First-principles data

| compound | symmetry | case | method | remark | result | experiment |
|---|---|---|---|---|---|---|
| hexagonal VTaN$_2$ | P-6, No. 174 | external pressure of 6 GPa | r2SCAN meta-GGA | - | average DOS within approximately ±0.4 eV of the Fermi level 0.216 states/eV per atom | - |
| trigonal YLaO$_3$ | P3m1, No. 156 | - | DFT-LDA | - | mean atomic volume 14.3 Å3/atom | - |
| NiAs-type FeTe | - | - | DFT (PBE) | - | mean atomic volume 18.6 Å3/atom | volume = 17.67 Å³/atom (diffraction) |
| rhombohedral SnCdO$_3$ | R32, No. 155 | - | DFT (PBE) | - | mean atomic volume 13.5 Å3/atom | - |
| BaCa2PbS | P4/mmm | - | MACE-MPA-0 (machine-learned potential) | without LO-TO splitting | highest optical phonon frequency at Γ 235 cm^-1 | - |
| tetragonal ordered BTa$_{0.5}$Nb$_{0.5}$O$_4$ | I-4m2, No. 119 | - | DFT (PBE) | - | computed lowest direct band-gap energy E$_{dir}$ 3.072 eV | - |
| W2MoSi6 | C222 | -1% biaxial strain in the (001) plane | RPBE | - | strain energy 3.592 meV per atom; ⟨σ$_∥$⟩ (tension positive) -4.256 GPa | - |
| Cs2SnBrI5 | I4mm | +2.4% biaxial strain in the (001) plane | PET-MAD-S 1.6 (machine-learned potential) | - | mean atomic volume 44.6 Å3/atom | - |